Simulation summary

Calculations on Cs4Zn2SnSi (space group Amm2) with PET-OMat-S (machine-learned potential) (remark: without LO-TO splitting) yield a highest optical phonon frequency at Γ of 313 cm^-1.
Calculations on hexagonal PdNiP (space group P-62m) with DFT-r2SCAN yield a formation energy of -0.47 eV atom⁻¹.
Calculations on NbMo2CrO6 (space group R3) (on the lattice of VMo2CrO6) with r2SCAN+rVV10 (remark: doubtful) yield a near-Fermi-level density of states (DOS, window half-width ≈ 0.2 eV) of 0.209 states/eV per atom, a spin polarisation of the electronic states near the Fermi level of -71.02 % and a max. atomic spin moment ms of 2.057 μB.
Calculations on cubic Laves phase NbCo2 with RPA@r2SCAN yield a formation energy of -0.09 eV atom⁻¹. In the lab, it shows a formation enthalpy of -13.7 kcal/mol (298 K).
With DFT-r2SCAN, we obtain for trigonal CaAl2Ge2 (space group P-3m1) (constrained to the YAl2Ge2 lattice) a near-Fermi-level density of states (DOS, window half-width ≈ 0.2 eV) of 0.132 states/eV per atom.
With DFT-PBEsol, we obtain for triclinic CaIn2PbI3Br3 (space group P1) an εs of 15.2.
With DFT-PBEsol, we obtain for rhombohedral Ba2IrCu (space group R3m) (remark: doubtful) an ab-plane electron-phonon resistivity at 300 K of 32.46 μΩ-cm, an e-ph resistivity at 300 K (I ∥ c) of 14.38 μΩ-cm, an e-ph coupling constant of 0.084 and an electronic MFP λe (T = 300 K) of 26.40 nm.
With DFT (LDA), we obtain for orthorhombic ordered BaS0.2Se0.8 (space group Immm) ([010] axis strained uniaxially by +2.4%) a calculated min. direct gap of 2.214 eV.
With SevenNet-0 (machine-learned potential), we obtain for Ca2MgAsSb (space group Cmc21) a formation energy of -0.99 eV atom⁻¹.
Calculations on rhombohedral KAcTe2 (space group R-3m) with DFT-r2SCAN yield a Γ-point frequency of the computational cell's topmost phonon branch of 127.6 cm^-1.
With DFT-HSE06, we obtain for tetragonal TaVSn2 (space group I4mm) a near-Fermi-level density of states (DOS, window half-width ≈ 0.2 eV) of 0.630 states/eV per atom and an avg. Fermi velocity vF of 3.199 10⁵ m/s.
With HSEsol, we obtain for D022 VNi3 (space group I4/mmm) (+1.5% biaxial strain in the (001) plane) an atomic volume of 10.6 Å³/atom. Measurements on unstrained VNi3 (I4/mmm) find a volume of 11.14 Å³/atom (diffraction).
Calculations on SrCa2Sb2 (space group P-3m1) with SevenNet-l3i5 (machine-learned potential) yield a frequency of the lowest Γ-point optical mode (negative values denote imaginary frequencies) of 62.88 cm^-1.
With DFT-r2SCAN, we obtain for monoclinic SrLuAgSe3 (space group C2/m) (remark: doubtful) an average electronic part of the relative permittivity of 6.763 and a n∞ (orientational average) of 2.601.
Calculations on Cu2ZnBr4 (space group P-42m) (at 4.5 GPa) with AM05 (remark: without LO-TO splitting) yield a highest optical phonon frequency at Γ of 235 cm^-1.
With r2SCAN+D3(BJ), we obtain for trigonal In4Al2P3Sb3 (space group P3m1) (remark: doubtful: it includes the strain energy of another functional's geometry) a formation energy of -0.26 eV atom⁻¹.